* orpiment (arsenic trisulfide), 2D slab, 2 layers: rev-vdW-DF2 energy of cleavage 0.4 J/m^2
* As2Se3 (C2/m), sheet, 4 layers: PBE+D3(BJ) IP 5.1 eV
* stannite Cu2CdSnSe4 (I-42m), neutral Cd-on-Sn antisite, 32-atom cell, from the pure elements: PBEsol energy of formation 0.4 eV
* In2AsSb (R-3m), neutral As-on-Sb antisite, 28-atom cell, from the pure elements: MACE-MPA-0 (machine-learned potential) energy of formation 0.0 eV
* Li₂Sn₅ (P4/mbm): PBEsol lattice parameter a 10.21 Å, lattice parameter c 3.077 Å; vs experiment: a = 10.274, c = 3.125 Å (diffraction)
* (1 1 0)-oriented hafnium silicate surface (I4₁/amd), 11.6 Å film: LDA theoretical band gap 4.5 eV; vs experiment: bulk HfSiO4 (amorphous): band gap = 6.0 eV
* (1 0 0)-oriented TiVO₄ surface (P4̄2₁m), 4.6 Å film: PBEsol γ_surf 0.8 J/m^2
* YLuNb₂O₈ (P1): PBE formation enthalpy -3.1 eV per atom